DFT results

LaZrSe2 (R-3m); r²SCAN; G: 37 GPa; E: 97 GPa
CoF3 (cobalt(III) fluoride) (Cmmm, #65); r²SCAN linear response, Monte Carlo; linear-response Néel temperature T_N: 605 K [measured: CoF3 (perovskite): Néel temperature = 460 K]
ilmenite-type manganese metastannate; GGA-PBE; volume per atom: 12.4 Å³/atom [measured: volume = 12.02 Å³/atom (diffraction)]
tetragonal tungsten(VI) oxide (P4/ncc, #130); GGA-PBE; volumetric mass density: 6.77 g/cm³; E_hull (compound itself excluded from the hull): 5 meV atom⁻¹; energy of cohesion: 6.61 eV atom⁻¹ [measured: WO3 (P21/c): density = 7.16 g/cm³ (crystalline, approximate), cohesive energy = 2439.8 kJ/mol (enthalpy of atomisation at 298.15 K)]
FePO4 (ferric phosphate) (Cc, #9); r²SCAN+U; volume per atom: 16.6 Å³/atom [measured: FePO4 (P3121): volume = 13.66 Å³/atom (293 K, diffraction)]
α-NaFeO2-type SrHfN2; r²SCANh; volume per atom: 14.2 Å³/atom
LaZnNS (R3m, #160); r²SCAN+rVV10; volumetric mass density: 4.45 g/cm³; energy of cohesion: 4.66 eV atom⁻¹
HoOsB2 (Pnma, #62); GGA-PBE; G: 130 GPa; E: 324 GPa
LiBaSF (P4/nmm, #129); an optimally tuned hybrid with spin-orbit coupling; theoretical band-gap energy: 5.69 eV
GaPH3Cl3 (P63mc); r²SCAN+D4; E_f: -0.75 eV atom⁻¹
Ca2Fe7O11 (C2/m, #12); a test of r²SCAN+U's magnetic order (no splitting calculated); mean altermagnetic spin-splitting energy calculated with the HSE06 hybrid functional: 0.000 eV
MgNiCuGe (F-43m, #216); a learned potential, on a structure that the potential relaxed and DFT didn't; volume of the MLFF-optimized structure without DFT optimization: 13.10 Å³/atom; energy of formation ΔE_f from a machine-learned interatomic potential at the geometry optimized with that potential rather than DFT: -0.197 eV atom⁻¹; ML-potential decomposition energy (negative if stable, structure relaxed by the potential and not by DFT): 98 meV atom⁻¹
YScAl2O6 (Pmc2_1, #26); GGA-PBE; net magnetization: 0.00 μB per atom
TiNbVMoC4 (P3m1); r²SCAN; volumetric mass density: 6.90 g/cm³; E_hull (compound itself excluded from the hull): 68 meV atom⁻¹; energy of cohesion: 7.03 eV atom⁻¹; electronic DOS g(E_F): 0.31 per eV per atom
Ir2Be3 (P-3m1, #164); r²SCAN; net magnetization: 0.00 μB per atom
VCr2B2 (P4_2/mnm, #136); r²SCAN; B_0: 304 GPa